First-principles data

AlCu (space group Pm-3m) by DFT-PBEsol → density of states within about 0.2 eV of the Fermi level 0.323 states/eV per atom, mean Fermi velocity 8.848 10⁵ m/s, elastic constant C11 120.9 GPa, elastic constant C12 130.3 GPa, elastic constant C44 52.48 GPa
AlVO3 (space group R-3), (0001)-plane biaxial strain: -1.5% by DFT-PBEsol (remark: doubtful: the average over energy may be far from the value at the Fermi level itself, and can even change the other way) → density of states within about 0.2 eV of the Fermi level 0.500 states/eV per atom
Sn3Si2C3 (space group Pm) by PBE+SOC → density of states within about 0.2 eV of the Fermi level 0.055 states/eV per atom
GeSi2C2Sn (space group P3m1) by MS2 → density of states within about 0.2 eV of the Fermi level 0.303 states/eV per atom
ZnGeN2 (space group P-6m2), at 8 GPa by r2SCAN+D3(BJ) → density of states within about 0.2 eV of the Fermi level 0.286 states/eV per atom
Si2CGe (space group Pm) by WC → density of states within about 0.2 eV of the Fermi level 0.065 states/eV per atom
Nb2W2Ta (space group I4/mmm) by PBE+SOC → density of states within about 0.2 eV of the Fermi level 0.813 states/eV per atom
PtNi (space group P-6m2) by DFT (r2SCAN) → density of states within about 0.2 eV of the Fermi level 1.152 states/eV per atom, mean Fermi velocity 3.029 10⁵ m/s, spin polarisation near the Fermi level -69.80 %, largest spin moment on one atom 0.902 μB; vs experiment: Ni0.5Pt0.5 (alloy, Fm-3m): ordered moment = 0.28 μB (for Ni, magnetic diffuse neutron scattering)
CuAgIn5Sn (space group P4mm), at 0.5 GPa by DFT (LDA) (remark: doubtful) → density of states within about 0.2 eV of the Fermi level 0.357 states/eV per atom
Ti3PbGe4 (space group Amm2), constrained to the PbSi3Ge4 lattice by DFT-PBE → density of states within about 0.2 eV of the Fermi level 0.817 states/eV per atom, spin polarisation near the Fermi level 21.15 %, largest spin moment on one atom 0.386 μB
fluorite-type CoSi2 (space group Fm-3m), biaxially strained by +2% in the (001) plane, cell otherwise fixed by PW91 → density of states within about 0.2 eV of the Fermi level 0.378 states/eV per atom, mean Fermi velocity 6.974 10⁵ m/s, energy relative to the unstrained cell 11.75 meV/atom, mean in-plane stress, positive in tension 6.751 GPa
CsB2C6 (space group Amm2), uniaxial [010] strain of +1.6% by WC (remark: doubtful: the k-mesh, or the interpolation on it, may be too coarse) → density of states within about 0.2 eV of the Fermi level 0.233 states/eV per atom
Nb3TaN4 (space group R-3m), pressure: 7.5 GPa by DFT-PBEsol → density of states within about 0.2 eV of the Fermi level 0.428 states/eV per atom
TiHfSi (space group P63/mmc) by WC (remark: doubtful) → density of states within about 0.2 eV of the Fermi level 0.358 states/eV per atom
In2NSb (space group P3m1) by r2SCAN+D4 → density of states within about 0.2 eV of the Fermi level 0.331 states/eV per atom, mean Fermi velocity 5.104 10⁵ m/s
In2Ni3S2 (space group R-3m), +3% axial strain along [0001] at fixed cross-section by DFT (r2SCAN) → density of states within about 0.2 eV of the Fermi level 0.451 states/eV per atom
AlGa (space group P-3m1), (0001)-plane biaxial strain: +3.6% by BLYP → density of states within about 0.2 eV of the Fermi level 0.384 states/eV per atom
bcc Fe by DFT (r2SCAN) → density of states within about 0.2 eV of the Fermi level 0.751 states/eV per atom, mean Fermi velocity 4.377 10⁵ m/s, spin polarisation near the Fermi level -67.57 %, largest spin moment on one atom 2.673 μB; vs experiment: ordered moment = 2.2 μB (for Fe, neutron scattering)
Ni3RuGe2Si2 (space group Pm) by LDA (VWN) → density of states within about 0.2 eV of the Fermi level 0.256 states/eV per atom
Ti2ZrN3 (space group Immm), biaxially strained by +1% in the (010) plane, cell otherwise fixed by AM05 → density of states within about 0.2 eV of the Fermi level 0.425 states/eV per atom
PbCdTi2 (space group Pmmm), (001)-plane biaxial strain: +0.75% by r2SCAN+rVV10 → density of states within about 0.2 eV of the Fermi level 0.708 states/eV per atom, mean Fermi velocity 3.494 10⁵ m/s, energy relative to the unstrained cell 1.194 meV/atom, mean in-plane stress, positive in tension 1.448 GPa
Mn2NCl (space group P3m1), constrained to the Co2NCl lattice by DFT-PBE → density of states within about 0.2 eV of the Fermi level 0.787 states/eV per atom, mean Fermi velocity 1.951 10⁵ m/s, spin polarisation near the Fermi level 59.88 %, largest spin moment on one atom 2.477 μB
CoIrRuTa (space group Pmmm), uniaxial [100] strain of -0.8% by DFT-PBEsol → density of states within about 0.2 eV of the Fermi level 0.892 states/eV per atom, mean Fermi velocity 3.797 10⁵ m/s, energy relative to the unstrained cell 0.733 meV/atom, uniaxial stress, positive in tension -1.986 GPa
NiSi (space group Pmmn), (001)-plane biaxial strain: +2.4% by DFT-PBE → density of states within about 0.2 eV of the Fermi level 0.299 states/eV per atom, mean Fermi velocity 5.587 10⁵ m/s, energy relative to the unstrained cell 12.25 meV/atom, mean in-plane stress, positive in tension 6.864 GPa
rock salt LaO by DFT-PBE → density of states within about 0.2 eV of the Fermi level 0.524 states/eV per atom
CrO2 (space group P42/mnm), on the lattice of MoO2 by DFT-PBEsol (remark: doubtful) → density of states within about 0.2 eV of the Fermi level 0.248 states/eV per atom, spin polarisation near the Fermi level 100 %
ZrV2N3 (space group I4/mmm) by DFT-PBEsol → density of states within about 0.2 eV of the Fermi level 0.660 states/eV per atom
TaNbC2 (space group P3m1), on the lattice of TaNbN2 by DFT-PBEsol → density of states within about 0.2 eV of the Fermi level 0.674 states/eV per atom
WS2 (space group R-3m) by GFN1-xTB (tight binding) → density of states within about 0.2 eV of the Fermi level 0.347 states/eV per atom, mean Fermi velocity 4.504 10⁵ m/s
ReMn5Pt2 (space group Amm2), -2.4% uniaxial strain along [001], other dimensions held by DFT-PBEsol → density of states within about 0.2 eV of the Fermi level 0.547 states/eV per atom, uniaxial stress, positive in tension -13.38 GPa
CoIrGeSi (space group P21), uniaxial [001] strain of -1% by DFT-PBEsol (remark: doubtful: the average over energy may be far from the value at the Fermi level itself, and can even change the other way) → density of states within about 0.2 eV of the Fermi level 0.307 states/eV per atom
ZrNb2O6 (space group Immm), biaxially strained by -2.25% in the (001) plane, cell otherwise fixed by DFT-PBEsol → density of states within about 0.2 eV of the Fermi level 0.940 states/eV per atom